First-principles data

Q: What does PET-MAD-S 1.6 (machine-learned potential) give for Sn4Pb9Si3 in P3m1?
A: The volume is 35.6 Å³ per atom.

Task: estimate the GW (G0W0@PBEsol) result for ZrSiO4 in F-43m.
Answer: theoretical direct band gap 7.174 eV

Q: What does MACE-MPA-0 (machine-learned potential) give for tetragonal Cs2PbSnI6 in P4/mmm, #123?
A: The volume is 51.2 Å³ per atom.

Task: estimate the DFT (PBEsol) result for cubic CaCoO3 (P = 8 GPa) (remark: doubtful).
Answer: net magnetization 0.48 μB/atom

Task: estimate the PBE+U result for hexagonal Ba3VRu2O9 in P63/mmc, #194.
Answer: unit cell dimension a 5.753 angstrom and c-axis length 14.09 angstrom

Task: estimate the PBEsol+D3(BJ) result for monoclinic ordered Ga0.75Al0.25Sb in Cm, #8 (ε_biax = +2.4% in the (001) plane) (remark: doubtful: the gap is so narrow that the bands may be crossed or inverted).
Answer: theoretical direct band gap 0.060 eV

Q: What does DFT (PBEsol) give for LaYO3 in P3m1 (-1.5% biaxial strain in the (10-10) plane)?
A: The c-axis length is 5.823 angstrom, the density is 6.328 g/cm^3, the average nearest-neighbor distance is 2.296 angstrom, the minimum distance from O to its nearest neighbors is 2.189 angstrom, the longest O–neighbour distance in the first coordination sphere is 3.105 angstrom and the (10-10) out-of-plane strain is 2.035 %.

Q: What does r2SCAN meta-GGA give for cubic NiAl in P213, #198?
A: The density is 5.941 g/cm^3, the average nearest-neighbor distance is 2.389 angstrom, the unit cell dimension a is 4.575 angstrom and the ⟨d_NN⟩ (Ni site, 7-fold coordination) is 2.452 angstrom.
In the lab, NiAl (Pm-3m) shows a density of 5.9 g/cm³ (298 K).

Q: What does DFT (PBEsol) give for CuPt-type In0.5Ga0.5As?
A: The lowest zone-centre optic mode frequency (negative when imaginary) is 47.17 1/cm.

Task: estimate the revTPSS result for Hf2ZrNbO8 in Pmm2 (-0.75% biaxial strain in the (001) plane) (remark: doubtful).
Answer: DOS near E_F (about ±0.4 eV) 0.257 states/eV per atom

Task: estimate the WC result for a 2D form of BN.
Answer: electron affinity (EA) 1.21 eV

Q: What does DFT (PBEsol) give for LaVTaO6 in P312?
A: The DOS near E_F (about ±0.2 eV) is 0.726 states/eV per atom, the degree of spin polarisation around E_F is 100 % and the largest on-site spin moment is 0.795 μ_B.

Task: estimate the DFT (PBE) result for NbWO5 in Amm2.
Answer: E_form -2.32 eV per atom

Q: What does DFT (PBEsol) give for alpha-NaOH?
A: The K_0 is 30 GPa.

Q: What does DFT (PBEsol) give for rhombohedral RuCoNi2Si8 in R3m, #160 (+0.75% [1-100]/[0001] shear strain)?
A: The average nearest-neighbor distance is 2.311 angstrom, the minimum distance from Ni to its nearest neighbors is 2.307 angstrom and the longest Ni–neighbour distance in the first coordination sphere is 2.390 angstrom.

Q: What does DFT (PBEsol) give for tetragonal TaRu (initial space group Cmmm)?
A: The volume is 15.5 Å³ per atom.
Experiment gives it a volume of 15.79 Å³/atom (diffraction).

Q: What does DFT (PBE) give for D03 Fe3Al?
A: The DOS near E_F (about ±0.2 eV) is 0.888 states/eV per atom, the mean Fermi velocity ⟨v_F⟩ is 2.528 10⁵ m/s, the degree of spin polarisation around E_F is -50.18 % and the largest on-site spin moment is 2.365 μ_B.
As measured, Fe3Al (Fm-3m) has an ordered moment of 2.14 μB (D03, for Fe, the other Fe site, not Fe1).

Q: What does DFT-LDA give for trigonal In2GaSb3 in P3m1, #156 (ε_biax = +3% in the (0001) plane)?
A: The ΔE vs. the undeformed cell is 16.94 meV per atom and the mean in-plane stress (negative in compression) is 2.703 GPa.

Task: estimate the DFT-LDA result for tetragonal ordered Ba0.5Ca0.5SnO3 in P4/mmm, #123.
Answer: volume 13.0 Å³ per atom

Q: What does DFT (PBEsol) give for tetragonal TiReFeIr in P4mm, #99 (in the TiReFeCo lattice)?
A: The DOS near E_F (about ±0.2 eV) is 0.902 states/eV per atom, the mean Fermi velocity ⟨v_F⟩ is 2.647 10⁵ m/s, the degree of spin polarisation around E_F is -18.66 % and the largest on-site spin moment is 1.450 μ_B.

Q: What does MACE-MPA-0 (machine-learned potential) give for cubic Sr2ZrPbO6 in Fm-3m, #225 (remark: without LO-TO splitting)?
A: The top zone-centre optical mode is 764 1/cm.

Task: estimate the LDA+U result for tetragonal La2BiNiO6 in P4/mmm, #123.
Answer: DOS near E_F (about ±0.2 eV) 0.096 states/eV per atom and degree of spin polarisation around E_F -4.19 %

Task: estimate the PET-MAD-S 1.6 (machine-learned potential) result for tetragonal RbMgInP2 in P-4m2, #115.
Answer: lowest zone-centre optic mode frequency (negative when imaginary) 63.29 1/cm

Task: estimate the revPBE result for trigonal Ge3Si2C in P3m1, #156 ((0001) plane strained biaxially by -1.5%, remaining dimensions unchanged).
Answer: DOS near E_F (about ±0.2 eV) 0.089 states/eV per atom

Task: estimate the r2SCAN meta-GGA result for CaPd2As2 in I4/mmm (+3% biaxial strain in the (001) plane) (remark: without LO-TO splitting).
Answer: top zone-centre optical mode 226 1/cm

Q: What does CHGNet 0.3.0 (machine-learned potential) give for fluorite-type LuH2 (ε_biax = +0.5% in the (111) plane) (remark: without LO-TO splitting)?
A: The top zone-centre optical mode is 742 1/cm.
In the lab, unstrained LuH2 (Fm-3m) shows a highest zone-centre phonon of 1200 cm⁻¹ (powder, Raman spectroscopy).

Task: estimate the r2SCAN meta-GGA result for delta-Ni2Si (+3% uniaxial deformation along [100]).
Answer: DOS near E_F (about ±0.4 eV) 0.376 states/eV per atom

Task: estimate the DFT-LDA result for trigonal Ga2AlP3 in P3m1, #156.
Answer: ε(0) 11.8

Q: What does GW (G0W0@PBE) give for 1T-HfSe2 in P-3m1 (+0.5% biaxial strain in the (0001) plane)?
A: The theoretical E_g is 0.89 eV.
Measurements on unstrained HfSe2 (P-3m1) find a band gap of 1.1 eV.

Task: estimate the HSE06@PBE result for triclinic ordered LiAlSi0.5Ge1.5O6 in P1, #1 (+0.8% uniaxial deformation along [100]).
Answer: theoretical E_g 5.45 eV

Task: estimate the LAK result for CsCl-type MgSc.
Answer: DOS near E_F (about ±0.4 eV) 0.912 states/eV per atom

Task: estimate the LAK result for cubic ordered In0.5Ga0.5 in Pm-3m, #221.
Answer: DOS near E_F (about ±0.2 eV) 0.407 states/eV per atom